According to HSE06@PBE, AlGa5In2P8 [P3m1, trigonal] has a theoretical smallest direct gap of 1.488 eV.
At the GGA-PBE level, ordered Cd0.5Mg0.5Te [P3m1, trigonal] shows a V/N of 35.2 Å³/atom.
At the GGA-PBEsol level, W4Mo [C2/m] shows a lattice parameter a of 12.98 Å, a unit-cell edge length b of 4.450 Å, a length of lattice vector c of 2.737 Å, a mass per unit volume of 17.64 g/cm3, a mean NN distance of 2.725 Å and a lattice angle β of the conventional cell of 98.00 deg.
According to GGA-PBEsol, Co2RuSi6 [I4/mmm, tetragonal] has an E_form of -0.48 eV/atom.
In experiments on O4TaY (C2/c), the optical gap is 5.0 eV (single crystal, absorption edge from Tauc plots of polarized transmittance). At the GGA-PBEsol level, O4TaY [P-4m2, tetragonal] shows a theoretical smallest direct gap of 2.694 eV.
In the lab, unstrained OZn (P63mc) shows a highest zone-centre phonon of 551.7 cm⁻¹ (single crystal, 10 K, inelastic neutron scattering). According to Tersoff (force field), zinc blende OZn (-3% biaxial strain in the (110) plane) (remark: without LO-TO splitting) has an ω_max(Γ) of 737 cm-1.
As measured, BAs (zincblende, F-43m) has a band gap of 1.83 eV (single crystal, UV-Vis transmission). According to GW (G0W0@PBE), wurtzite BAs [P63mc] has a theoretical band gap of 1.73 eV.
At the r²SCAN level, a sheet of ClScTe (+1% uniaxial strain along a shortest lattice vector) shows a theoretical band gap of 2.33 eV.
According to GGA-PBEsol, ordered GaP0.25As0.75 [P3m1, trigonal] has a V/N of 22.0 Å³/atom.
According to GGA-PBEsol, BaO6SrZr2 [Pmm2, orthorhombic] has a lattice parameter a of 4.156 Å, a unit-cell edge length b of 8.305 Å, a length of lattice vector c of 4.172 Å, a mass per unit volume of 5.806 g/cm3, a mean NN distance of 2.212 Å and a d_min(Sr–first shell) of 2.731 Å.
In the lab, SrTiO3 (cubic perovskite, Pm-3m) shows a highest zone-centre phonon of 546 cm⁻¹ (earlier experimental reports). At the GGA-PBEsol level, SrTiO3 [P4mm] (remark: without LO-TO splitting) shows an ω_max(Γ) of 544 cm-1.
According to r²SCAN+D3(BJ), MoS6W2 [P3m1, trigonal] (+3% biaxial strain in the (0001) plane, other dimensions held) has a mean NN distance of 2.427 Å, a d_min(S–first shell) of 2.425 Å and a longest S bond length in the first coordination shell of 2.428 Å.
At the optB88-vdW level, a sheet of CoCrI2S2 (on the lattice of CoCrS2Br2) shows an electron work function of 5.24 eV.
Measurements on unstrained Cu2Se4SnZn (I-42m) find a volume of 22.93 Å³/atom (diffraction). According to PET-MAD-S 1.6+D3(BJ) (machine-learned potential), Cu2Se4SnZn [I-42m, tetragonal] (+1.6% uniaxial strain along [100]) has a V/N of 22.8 Å³/atom.
According to SevenNet-l3i5 (machine-learned potential), Sr2SbF [P4/mmm] has a frequency of the lowest Γ-point optical mode (negative values denote imaginary frequencies) of 55.85 cm-1.
According to SevenNet-l3i5 (machine-learned potential), GaNaOS [P3m1, trigonal] has a frequency of the lowest Γ-point optical mode (negative values denote imaginary frequencies) of -37.63 cm-1.
Experimentally, Co (Fm-3m) at ambient pressure has a volume of 11.17 Å³/atom (diffraction). At the GGA-PBE level, Co [Fm-3m, cubic] (at 5 GPa) shows a V/N of 10.6 Å³/atom.
According to PET-MAD-S 1.6 (machine-learned potential), ordered W0.5Mo0.5Si2 [C2/m, monoclinic] (-3% biaxial strain in the (001) plane) has a V/N of 12.7 Å³/atom.
According to GLLB-SC, ordered PbS0.5Te0.5 [Pmm2, orthorhombic] (-1.5% biaxial strain in the (100) plane) (remark: doubtful) has a hole effective mass (harmonic mean over directions) of 0.229 m₀.
At the DFT-LDA level, Y2MnFeO6 [Fm-3m] (on the lattice of La2MnFeO6) shows a magnetic moment per atom of 0.70 μB/atom.
According to GFN1-xTB (tight binding), C4HfSi3 [P3m1, trigonal] (at 1.5 GPa) (remark: doubtful) has a conduction-band effective mass of 2.84 m₀.
Measurements on Sn (Fd-3m) find a Debye temperature of 210 K (gray, calorimetric, low-temperature limit). Measurements on Sn (I41/amd) find a transverse speed of sound of 1.67 km/s (293 K, isotropic solid). Measurements on Sn (bct, I41/amd) find a Vickers hardness of 5 kgf/mm² (annealed). Measurements on Sn (beta (white tin), I41/amd) find a Poisson's ratio of 0.33. Measurements on Sn (phase not stated) find a longitudinal speed of sound of 3.32 km/s (plate (bulk) velocity). According to GGA-PBE, α-Sn has a ν_VRH of 0.265, an empirically predicted hardness H_V of 3.082 GPa, a longitudinal wave speed c_L in a polycrystal of 3.443 km/s, a transverse sound velocity v_t of the polycrystalline aggregate of 1.948 km/s and a θ_D from elastic constants of 194.2 K.
At the GGA-PBEsol level, S3SnSr [R3m, rhombohedral] shows a lattice parameter a of 4.005 Å, a length of lattice vector c of 25.24 Å, a mass per unit volume of 4.298 g/cm3 and a mean NN distance of 2.733 Å.
At the GGA-PBEsol level, Ba2O6SnTi [P4/mmm, tetragonal] shows a theoretical band gap of 2.09 eV.
According to GGA-PBEsol, AlB4As5 [R3m] has a mass per unit volume of 4.847 g/cm3, a mean NN distance of 2.101 Å, a lattice parameter a of 3.471 Å, a length of lattice vector c of 43.81 Å and an average distance from the As site to its first coordination shell of 2.103 Å.
According to r²SCAN, Cd3S3SeZn [Pm, monoclinic] (+2.25% uniaxial strain along [010]) has a hole effective mass (harmonic mean over directions) of 0.424 m₀, a strain energy per atom of 1.878 meV/atom and a uniaxial stress (tension positive) of 1.163 GPa.
At the PET-OMat-S (machine-learned potential) level, BaTe3 [P-42_1m, tetragonal] shows a V/N of 35.8 Å³/atom.
According to SevenNet-l3i5 (machine-learned potential), CuInO [Cmme, orthorhombic] (remark: doubtful: it relaxed to a cell whose proportions differ from the given one's by over 8%) has a V/N of 17.6 Å³/atom.
In the lab, unstrained MnPtSn (cubic half-Heusler, F-43m) shows an ordered moment of 3.52 μB (for Mn, 2 K, powder neutron diffraction). At the GGA-PBE level, half-Heusler MnPtSn (+2% biaxial strain in the (111) plane) shows an average DOS within approximately ±0.2 eV of the Fermi level of 0.615 states/eV per atom, an avg. Fermi velocity v_F of 5.128 10⁵ m/s, a spin polarisation near the Fermi level of -21.29 % and a largest on-site spin moment of 3.683 μ_B.
According to GGA-PBE, TiW [Cmmm, orthorhombic] has a V/N of 16.2 Å³/atom.
At the DFT-LDA level, Ca2O6RuTi [P4/mmm, tetragonal] shows a mass per unit volume of 4.898 g/cm3, a mean NN distance of 2.048 Å, a lattice parameter a of 5.415 Å, a length of lattice vector c of 3.758 Å and a Ca-site bond length averaged over the 12 nearest neighbours of 2.691 Å.
At the GGA-PBEsol level, AgCl2In [R-3m, rhombohedral] shows a hole effective mass (harmonic mean over directions) of 0.531 m₀.